First-principles data

According to EAM (force field), CuZr (space group No. 8) ((100) biaxial strain, ε = +1.2%) (remark: doubtful: it relaxed to a cell whose proportions differ from the given one's by over 8%) has an average volume per atom of 18 Å³ per atom. At the PBE+U level, Gd2NiAs2 (space group No. 194) shows a largest single-site spin moment (m_max) of 6.900 μ_B. At the DFT (LDA) level, lithium hexafluoroaurate (space group No. 148) ((0001) biaxial strain, ε = +1.6%) shows a frequency of the lowest Γ-point optical mode (negative values denote imaginary frequencies) of 169.5 cm⁻¹. According to DFT-PBEsol, RuCuAl4 (space group No. 11) ([001] axis strained uniaxially by +3%) has an a-axis lattice constant of 4.090 angstrom, a b-axis length of 5.569 angstrom, a unit-cell parameter c of 8.526 angstrom, a D_calc of 4.672 g/cm^3, a mean distance to the closest neighbouring atom of 2.484 angstrom and a shortest bond length from Al to its first coordination sphere of 2.478 angstrom. At the DFT-PBE level, FeTeS (space group No. 31) (shear strain of +6.75% between the [001] and [100] directions) (remark: without LO-TO splitting) shows a highest phonon wavenumber at q = 0 (without LO–TO splitting) of 341 cm⁻¹. At the DFT-PBE level, MoPI (space group No. 187) (remark: doubtful: it includes the strain energy of another functional's geometry) shows a formation energy per atom of 0.1 eV atom⁻¹. According to PET-MAD-S 1.6 (machine-learned potential), wurtzite-derived zinc silicon nitride has an average volume per atom of 10 Å³ per atom. According to PBE+D2, KSr2AsBr2 (space group No. 187) has a directionally averaged hole effective mass (harmonic mean) of 0.692 m_e. At the PBE+D3(BJ) level, cubic LaAlO3 (space group Pm-3m) (+1% biaxial strain in the (001) plane) shows an average volume per atom of 11 Å³ per atom. Measurements on unstrained LaAlO3 (Pm-3m) find a volume of 11.08 Å³/atom (diffraction). According to MACE-MPA-0 (machine-learned potential), Pt2NiCu3 (space group No. 164) has a frequency of the lowest Γ-point optical mode (negative values denote imaginary frequencies) of 45.35 cm⁻¹. At the DFT-PBE level, ordered In0.5Ga0.5P0.5Sb0.5 (space group No. 160) shows an average volume per atom of 28 Å³ per atom. According to GFN1-xTB (tight binding), tungsten trisulphide (space group No. 130) (pressure: 6 GPa) has an average volume per atom of 20 Å³ per atom. According to MACE-MPA-0 (machine-learned potential), InGa2P2As (space group P3m1) has a frequency of the lowest Γ-point optical mode (negative values denote imaginary frequencies) of 57.86 cm⁻¹. At the DFT-PBE level, Ga3V3N8 (space group No. 6) (+3% axial strain along [001] at fixed cross-section) shows a calculated electronic band gap of 0.6 eV. At the DFT-r2SCAN level, Sn2Ge3SiN8 (space group Cm) (+1.5% biaxial strain in the (001) plane, other dimensions held) shows an energy difference ΔE with respect to the unstrained lattice of 8.608 meV per atom and an average in-plane normal stress (+ tensile, − compressive) of 8.171 GPa. According to rev-vdW-DF2, SnMoTe4 (space group No. 10) has an average volume per atom of 29 Å³ per atom. At the DFT-PBEsol level, SnSiO4 (space group Cmmm) shows a formation energy per atom of -2.1 eV atom⁻¹. At the PET-OMAD-S (machine-learned potential) level, Ga3PSb2 (space group No. 156) shows an average volume per atom of 26 Å³ per atom. According to DFT-PBE, BaSrHf2O6 (space group Fm-3m) has a formation energy per atom of -3.5 eV atom⁻¹. At the HSEsol level, a sheet of ordered InTe0.5Se0.5 (biaxial in-plane strain ε = +0.75%) (remark: doubtful: the step to a band edge, which was taken from another method's bands, may not hold here) shows a calculated electronic band gap of 1.8 eV. At the GFN1-xTB (tight binding) level, SnZrNb2S8 (space group No. 156) (remark: doubtful: it relaxed to a cell whose proportions differ from the given one's by over 8%) shows a density of electronic states g(E) within roughly 0.4 eV on either side of the Fermi level of 0.723 states/eV per atom. At the DFT-PBE level, LuPrSn6 (space group P4/mmm) (+1.6% biaxial strain in the (001) plane) shows a (001) out-of-plane strain of -1.892 %. According to HSE06@PBE, a sheet of ordered W0.5Mo0.5S1.25Se0.75 (uniaxial ΔL/L_0 = +1.2% along the in-plane direction orthogonal to a shortest lattice vector) (remark: doubtful) has an EA of 3.4 eV. At the SevenNet-0 (machine-learned potential) level, BaTaO3 (space group No. 221) shows a formation energy per atom of -2.9 eV atom⁻¹. At the DFT-r2SCAN level, zinc-blende MgSe (space group F-43m) shows an average volume per atom of 26 Å³ per atom. According to DFT-PBEsol, HfZrO4 (space group Cmmm) (-1% biaxial strain in the (001) plane) has an ε_s of 30. In the lab, Hf0.5Zr0.5O2 (alloy, mixed orthorhombic/tetragonal) shows a static permittivity of 36 (298 K, 10 nm ALD film, oxygen-rich (10 s ozone dose), 1 kHz, zero bias, small-signal capacitance). At the DFT (LDA) level, AsSbSeTe2 (space group No. 160) shows a G_VRH of 26.89 GPa, a Hill Young's modulus E_H of 66.50 GPa, an elastic stiffness coefficient c11 of 101.4 GPa, an elastic stiffness coefficient c12 of 24.13 GPa and an elastic stiffness coefficient c13 of 26.71 GPa. At the SevenNet-0 (machine-learned potential) level, RuCoSn2 (space group No. 4) (remark: without LO-TO splitting) shows a highest phonon wavenumber at q = 0 (without LO–TO splitting) of 220 cm⁻¹. At the DFT-PBE level, Zr3Si3N8 (space group R-3m) shows a directionally averaged hole effective mass (harmonic mean) of 0.642 m_e. At the LAK level, Li4TaCo3O8 (space group No. 166) shows a total magnetic moment per atom of 0.6 μB per atom. According to DFT-PBE, SrCdF4 (space group No. 166) has an average volume per atom of 15 Å³ per atom. According to DFT-PBEsol, zinc-blende cadmium(II) selenide has an average volume per atom of 28 Å³ per atom. When CdSe (P63mc) is measured, the volume is 28.05 Å³/atom (diffraction).